Simulation summary

With MACE-MPA-0 (machine-learned potential), we obtain for B4PN3 (#221) an average volume per atom of 7 Å^3/atom.
With MACE-MPA-0 (machine-learned potential), we obtain for HfSnO4 (#141) an average volume per atom of 13 Å^3/atom.
Calculations on ordered Ge0.25Si0.75 (#10) with GFN1-xTB (tight binding) yield an average volume per atom of 23 Å^3/atom.
When InGaO3 (P63/mmc) is measured, the volume is 11.42 Å³/atom (diffraction). Calculations on monoclinic InGaO3 with PBEsol yield an average volume per atom of 12 Å^3/atom.
Experimentally, SnS (Pnma) has a volume of 24.19 Å³/atom (diffraction). Calculations on alpha-SnS with LDA yield an average volume per atom of 23 Å^3/atom.
With r2SCAN+rVV10, we obtain for HfSiC2 (#8) an average volume per atom of 13 Å^3/atom.
Calculations on Pb6Zn2Se3Te5 (Amm2) with PBEsol yield an average volume per atom of 29 Å^3/atom.
With PET-OMat-S (machine-learned potential), we obtain for PtNiSi2 (#6) an average volume per atom of 14 Å^3/atom.
Calculations on ordered Ti3In0.5Ga0.5 (#187) with PBEsol yield an average volume per atom of 17 Å^3/atom.
Calculations on L10-ordered MnGa with SevenNet-0 (machine-learned potential) yield an average volume per atom of 13 Å^3/atom.
Calculations on HfPtSe3Te (Pm) with r2SCAN+rVV10 yield an average volume per atom of 25 Å^3/atom.
With PET-OMat-S+D3(BJ) (machine-learned potential), we obtain for MgCd3Hg2Zn2Te8 (#5) an average volume per atom of 33 Å^3/atom.
In the lab, IrSi (Pnma) shows a volume of 13.99 Å³/atom (diffraction). With PET-MAD-S 1.6 (machine-learned potential), we obtain for MnP-type IrSi (#62) an average volume per atom of 14 Å^3/atom.
Calculations on Al8Sb3As3Bi2 (#42) with PET-OMAD-S (machine-learned potential) yield an average volume per atom of 27 Å^3/atom.
Calculations on InGaZnO4 (R3m) with SevenNet-l3i5 (machine-learned potential) yield an average volume per atom of 12 Å^3/atom.
With PET-OMAD-S (machine-learned potential), we obtain for ordered Sc0.6Ga0.4N (#139) an average volume per atom of 11 Å^3/atom.
Calculations on Sr2TiZrO6 (P4/mcc) with PBEsol yield an average volume per atom of 13 Å^3/atom.
Calculations on CaMgCr4O8 (#216) with rigid-ion Morse (force field) (remark: not the ground state) yield an average volume per atom of 11 Å^3/atom.
As measured, Cu2O (Pn-3m) has a volume of 12.96 Å³/atom (diffraction). With AM05, we obtain for Cu2O (Pn-3m) an average volume per atom of 13 Å^3/atom.
Calculations on Li3Ag (#225) with PBEsol yield an average volume per atom of 16 Å^3/atom.
Calculations on RuCoAl (#63) with PBEsol yield an average volume per atom of 13 Å^3/atom.
Calculations on ZrCrRu2 (P4/mmm) with PET-OMat-S (machine-learned potential) yield an average volume per atom of 15 Å^3/atom.
Calculations on Nb2Br3Cl5 (P1) with PBE+D3(BJ) yield an average volume per atom of 26 Å^3/atom.
Experiment gives LiGaSe2 (Pna21) a volume of 22.98 Å³/atom (diffraction). With PBEsol, we obtain for chalcopyrite LiGaSe2 an average volume per atom of 23 Å^3/atom.